Calculations on a Cl atom occupying a Se lattice site in silicon(IV) selenide (#72) (Cl doping level: 6.25%) with PBE+D3(BJ) yield a unit-cell edge length a of 5.661 Å, a b lattice parameter of 9.691 Å, a unit-cell parameter c of 5.819 Å, an average bond length at the dopant site (2 nearest neighbors) of 2.340 Å and a change in cell volume per atom of -1.359 %. With DFT-PBEsol, we obtain for AlInS2O (#5) an E_mix (ref. InAlO3 and InAlS3, both R32) of 114.6 meV/atom. With PET-MAD-S 1.6 (machine-learned potential), we obtain for the (010) surface plane of Pb3Se2Te (#11) (4.4 Å thick layer) a surface formation energy of 0.21 J m-2. Calculations on the neutral N vacancy in Ta3CN2 (#187) (supercell size: 24 atoms, reference: pure elements) with PET-MAD-S 1.6 (machine-learned potential) yield an energy of formation of 4.10 eV. Calculations on In3AlP3As (P3m1) with HSEsol yield a computed largest energy gap near the Fermi level of 1.315 eV and a computed energy separation between the highest filled and lowest empty states of 1.315 eV. Calculations on an As atom occupying a S lattice site in orthorhombic silicon(IV) sulfide (#72) (1/24 substitution) with HSE06@PBE (remark: doubtful) yield a computed largest energy gap near the Fermi level of 1.690 eV. With HSE06@PBE, we obtain for Ge3SiO8 (P2/m) a computed largest energy gap near the Fermi level of 4.318 eV and a computed energy separation between the highest filled and lowest empty states of 4.318 eV. Calculations on InGa2Al2As2P3 (Cm) with DFT-PBE yield an avg. distance from As to its 4 NNs of 2.499 Å and an avg. distance from P to its 4 NNs of 2.438 Å. With DFT (LDA), we obtain for a Co atom occupying a Si lattice site (next to 4 Si) in ordered Ge0.25Si0.75 (#115) (1/24 substitution) (remark: doubtful: it includes the strain energy of another functional's geometry) a substitution energy E_sub of 1.49 eV. With PBE+D3(BJ), we obtain for a sheet of WSSe (P-3m1) (5 layers) (remark: doubtful) a VBM depth below vacuum of 4.43 eV. Calculations on the (11-20) surface plane of AlB2-type zirconium boride (6.3 Å thick layer) with DFT (LDA) yield a computed electronic band gap of 0.00 eV. Calculations on ZnSnSe2 (#160) with revPBE+D3(BJ) yield an effective mass of electrons of 0.35 mₑ. With DFT (LDA), we obtain for cubic perovskite sodium tantalum oxide a V/N of 12.1 A^3/atom. In experiments on it, the volume is 12.15 Å³/atom (diffraction). With DFT-PBEsol, we obtain for the (010) surface plane of nickel trialuminide (#12) (5.6 Å thick layer) a WF of 4.40 eV. With DFT-PBE, we obtain for IrCo2Ni (P3m1) a formation enthalpy of 0.06 eV atom⁻¹. With DFT-PBE, we obtain for the neutral Zn vacancy in ZnPd2La (#194) (supercell size: 32 atoms, reference: pure elements) (remark: doubtful: it includes the strain energy of another functional's geometry) an energy of formation of 1.52 eV.